First-principles data

Cd4MnTe5 (I-4)
functional: HSE06 hybrid DFT
calculated least direct gap: 1.93 eV
observed: Cd0.8Mn0.2Te (alloy, F-43m): band gap 1.9 eV (0 K, band-edge photoluminescence)

CoMnMoO6 (P-421m)
functional: r2SCAN+rVV10
spin polarisation of a current along its best direction: 72 %
largest altermagnetic splitting: 0.65 eV
mean altermagnetic splitting: 0.125 eV
lead of the best altermagnetic order over the best other: 7.5 meV per magnetic atom

Eu2GaAl3 (R-3m)
functional: r2SCAN meta-GGA
shear modulus: 46 GPa
Young's modulus: 110 GPa

silver orthovanadate (Fdd2)
functional: HSE06 hybrid DFT
calculated band gap: 2.21 eV

Mg3ZnSe4 (Pm-3m)
functional: HSEsol
volume: 19.6 Å³/atom

NaMn2AsS (Amm2)
functional: r2SCAN meta-GGA
energy of formation: -0.85 eV/atom

Cs2Zn2BeSe4 (Ibam)
functional: r2SCAN+rVV10
net moment: 0.00 μB/atom

Na2NiIO6 (P2_1/c)
functional: r2SCAN+U
energy of formation: -1.02 eV/atom